K2Au3 (Immm): theory against experiment

### Volume
| source | value | notes |
|---|---|---|
| LDA | 25.16 Å³/atom | calculated |
| PET-OMAD-S (machine-learned potential) | 26.32 Å³/atom | calculated |
| PET-MAD-S 1.6 (machine-learned potential) | 27.27 Å³/atom | calculated |
| r²SCAN | 27.03 Å³/atom | calculated |
| r2SCAN+rVV10 | 26.29 Å³/atom | calculated |
| GGA-PBEsol | 26.25 Å³/atom | calculated |
| lab | 27.04 Å³/atom | diffraction |